PET-OMAD-S+D3(BJ) (machine-learned potential) run on In2PAs in P-4m2, #115 finished: VRH shear modulus G = 27.81 GPa, Hill-averaged Young's modulus = 72.90 GPa, single-crystal elastic constant C11 = 109.3 GPa, single-crystal elastic constant C12 = 31.75 GPa, single-crystal elastic constant C13 = 52.10 GPa, single-crystal elastic constant C33 = 86.90 GPa
PBEsol run on CaGa2 in P63/mmc, #194, +1% biaxial strain in the (0001) plane finished: V/N = 20.7 Å3/atom
r2SCAN+D3(BJ) run on Mo3ReS4Te4 in Pm, #6, at 2 GPa finished: density of states N(E) averaged over approximately EF ± 0.4 eV = 0.310 states/eV per atom
r2SCAN+D4 run on AlB5Sb6 in P-6m2, #187 (remark: doubtful) finished: density of states N(E) averaged over approximately EF ± 0.4 eV = 0.285 states/eV per atom
WC run on RhCd2 in P4/mmm, #123, +0.8% biaxial strain in the (001) plane finished: V/N = 20.5 Å3/atom
PBEsol run on SnCO4 in Cc, -2% biaxial strain in the (001) plane finished: V/N = 11.6 Å3/atom
r2SCAN run on CdSb in F-43m (remark: doubtful: it includes the strain energy of another functional's geometry) finished: energy per atom referenced to the Pbca structure = 252.6 meV per atom
SevenNet-l3i5 (machine-learned potential) run on Zr2WTiSi4 in Pm, #6 finished: bulk modulus B = 161 GPa
GLLB-SC run on GaAlN2 in P3m1, #156, -1.6% biaxial strain in the (0001) plane finished: direction-averaged hole mass mh (harmonic mean) = 0.718 mₑ
PBE run on YAlN2 in P3m1, #156, -2.4% biaxial strain in the (0001) plane, other dimensions held finished: calculated smallest valence-to-conduction band gap at the same k-point = 2.570 eV
r2SCAN+rVV10 run on W2MoGeSi5 in Cm, #8, +2% biaxial strain in the (100) plane finished: density of states N(E) averaged over approximately EF ± 0.2 eV = 0.084 states/eV per atom
PBEsol run on GaIn2N3 in P3m1 finished: calculated energy gap = 0.00 eV
SevenNet-0 (machine-learned potential) run on dhcp cobalt finished: V/N = 10.9 Å3/atom [measured: Co (Fm-3m): volume 11.13 Å³/atom (diffraction)]
LDA run on Al2TeSe in P-6m2, #187, +1.5% shear strain between [11-20] and [0001] (remark: doubtful: it includes the strain energy of another functional's geometry) finished: strain energy = 0.143 meV per atom
HSE06@PBE run on zincite (zinc oxide), +3% biaxial strain in the (11-20) plane, other dimensions held finished: calculated smallest valence-to-conduction band gap at the same k-point = 2.225 eV [measured: unstrained ZnO (P63mc): band gap 3.44 eV]
MACE-MPA-0 (machine-learned potential) run on HgPtAs in P4/nmm, at 1.5 GPa finished: V/N = 19.3 Å3/atom